Task: estimate the PET-OMat-S+D3(BJ) (machine-learned potential) result for BaMn2O8 (barium manganese oxide) [P-3m1].
Answer: lowest Γ-point phonon frequency excluding acoustic modes (imaginary reported as negative) 14.56 cm-1

Q: What does DFT (PBEsol) give for HfTa2NbC3 (hafnium tantalum niobium carbide) [R3m]?
A: The E_f is -0.63 eV/atom.

Task: estimate the HSE06 hybrid DFT result for Al7As2PSb4 [R3m] (P = 4 GPa).
Answer: volume per atom 24.7 Å³/atom

Task: estimate the r²SCAN+D3(BJ) result for SSeTa [R3m] (ordering with R3m symmetry, 40% of pairs unlike).
Answer: electronic density of states near the Fermi level (within about 0.4 eV) 0.621 states/eV per atom and E_rel (reference: R3m ordering, 15% unlike pairs) -9.596 meV/atom

Q: What does r2SCAN meta-GGA give for Nb2GaC (niobium gallium carbide) [R-3m] (at the lattice parameters of V2GaC)?
A: The electronic density of states near the Fermi level (within about 0.2 eV) is 0.349 states/eV per atom and the mean magnitude of the group velocity on the Fermi surface is 6.286 10⁵ m/s.

Task: estimate the r²SCAN+D4 result for Al2BIn2P5 [Cm] (+1.2% isotropic strain within the (010) plane).
Answer: computed direct band gap 1.024 eV

Task: estimate the r2SCAN meta-GGA result for ordered Lu2In0.5Ga0.5N [P-6m2].
Answer: stiffness matrix element C33 197.3 GPa, stiffness matrix element C44 72.65 GPa, Poisson's ratio (Voigt–Reuss–Hill average) 0.233, polycrystalline longitudinal elastic wave velocity v_l 4.399 km s⁻¹, transverse elastic wave velocity in the polycrystal 2.595 km s⁻¹ and Debye temperature Θ_D from the average sound velocity 323.0 K

Task: estimate the PET-MAD-S 1.6 (machine-learned potential) result for the Zr-Nb-Pt compound ZrNb2Pt [Ama2] (P = 3 GPa).
Answer: volume per atom 17.8 Å³/atom

Q: What does DFT-LDA give for the Mg-Ir-Pt-Al compound Mg4IrPtAl2 [P-6m2]?
A: The electronic density of states near the Fermi level (within about 0.2 eV) is 0.442 states/eV per atom.

Task: estimate the HSE06 hybrid DFT result for the Pt-Ag-Zn compound Pt6Ag2Zn [Fmmm] (+1.2% isotropic strain within the (001) plane).
Answer: volume per atom 15.6 Å³/atom

Q: What does DFT (PBEsol) give for the Ta-Co-Al compound TaCo4Al5 [P4/mmm] (+0.5% isotropic strain within the (001) plane)?
A: The volume per atom is 12.3 Å³/atom.

Q: What does DFT (PBEsol) give for K4NiPdS4 (potassium nickel palladium sulfide) [C2/m] (remark: doubtful)?
A: The reciprocal of the direction-averaged inverse hole effective mass is 2.686 m0.

Task: estimate the PET-OMAD-S (machine-learned potential) result for In2HfC (indium hafnium carbide) [P63/mmc] (remark: doubtful: it relaxed to a cell whose proportions differ from the given one's by over 8%).
Answer: E_f 0.75 eV/atom

Q: What does DFT (PBEsol) give for TiW2CrN4 (titanium tungsten chromium nitride) [P3m1] (-1.2% isotropic strain within the (0001) plane)?
A: The electronic density of states near the Fermi level (within about 0.4 eV) is 0.490 states/eV per atom, the ΔE vs. the undeformed cell is 6.796 meV/atom and the average in-plane stress (tensile positive) is -9.760 GPa.

Q: What does r²SCAN+D3(BJ) give for C2H7N3O2 [P-1] (+2.4% isotropic strain within the (010) plane) (remark: doubtful: two programs disagree under rVV10)?
A: The reciprocal of the direction-averaged inverse hole effective mass is 3.789 m0.

Q: What does DFT (PBEsol) give for ZrMnGe (zirconium manganese germanide) [I4/mmm] (uniaxial strain ∥ [001]: +2.25%)?
A: The cell length a is 3.730 Å, the unit-cell edge length c is 13.85 Å, the mass per unit volume is 7.541 g/cm3, the mean NN distance is 2.575 Å, the d_min(Zr–first shell) is 2.727 Å and the longest center-to-vertex distance in the Zr coordination polyhedron is 3.005 Å.

Task: estimate the DFT (PBEsol) result for the Ti-Ir-In compound TiIr4In3 [I4/mmm].
Answer: computed bandgap 0.00 eV

Task: estimate the HSE06 hybrid DFT result for Mg4La4Li3CdIn4 [P-43m].
Answer: lowest Γ-point phonon frequency excluding acoustic modes (imaginary reported as negative) 45.63 cm-1

Q: What does DFT (PBEsol) give for Y3AlO6 (yttrium aluminum oxide) [R3] (P = 3 GPa) (remark: doubtful)?
A: The reciprocal of the direction-averaged inverse hole effective mass is 2.096 m0.

Q: What does OFR2 give for Ba3CaRu2S9 [P-3m1]?
A: The electronic density of states near the Fermi level (within about 0.4 eV) is 0.749 states/eV per atom.

Q: What does TM give for the Ru-Ag-Co compound RuAgCo [P3m1] (at the lattice parameters of RuIrCo)?
A: The net spin moment is 0.49 μB/atom.

Task: estimate the r2SCAN meta-GGA result for CoPt4Ni3Si4 [Pm] (+3% biaxial strain in the (001) plane).
Answer: longest center-to-vertex distance in the Ni coordination polyhedron 2.851 Å and strain perpendicular to the (001) plane -2.977 %

Task: estimate the evGW0@r²SCAN result for CuInHf2O6 [R3].
Answer: computed direct band gap 2.874 eV

Q: What does PBEsol+DMFT give for Pd3Se4 (palladium selenide) [C2/m]?
A: The computed bandgap is 0.00 eV.

Task: estimate the DFT (PBEsol) result for the Nb-Mo-Co compound NbMoCo10 [R-3].
Answer: electronic density of states near the Fermi level (within about 0.4 eV) 1.266 states/eV per atom, spin polarisation near the Fermi level -30.39 % and maximum local spin moment 1.140 μB

Q: What does r2SCAN meta-GGA give for the Zr-Os-Co-Ga compound ZrOsCoGa [F-43m] (at the lattice parameters of ZrFeCoGa)?
A: The electronic density of states near the Fermi level (within about 0.2 eV) is 0.163 states/eV per atom, the mean magnitude of the group velocity on the Fermi surface is 2.263 10⁵ m/s, the VRH shear modulus G is 122.5 GPa, the modulus of elasticity (Hill average) is 324.4 GPa, the stiffness matrix element C11 is 448.3 GPa and the stiffness matrix element C12 is 237.1 GPa.

Task: estimate the TM result for CrCu3 [Pmmn] (remark: not the ground state).
Answer: net spin moment 0.87 μB/atom

Q: What does r2SCAN meta-GGA give for the U-Mo compound UMo2 [Cmcm]?
A: The E_f is 0.33 eV/atom.

In the lab, CO2 (Pa-3) shows a volume of 14.82 Å³/atom (150 K, diffraction).
Task: estimate the r²SCAN+D3(BJ) result for CO2 [R-3c].
Answer: volume per atom 13.5 Å³/atom

Q: What does r2SCAN meta-GGA give for NPtSSc [P4/mmm]?
A: The E_f is -0.77 eV/atom.

Task: estimate the PET-OMAD-S (machine-learned potential) result for the Ir-Pt compound Ir7Pt [Fmm2] (uniaxial strain ∥ [001]: +3%).
Answer: ΔE vs. the undeformed cell 16.47 meV/atom and uniaxial normal stress (compression negative) 11.42 GPa

Q: What does DFT (PBEsol) give for beta-CrPO4 [Cmcm] (spins alternating (110) planes)?
A: The net spin moment is 0.00 μB/atom.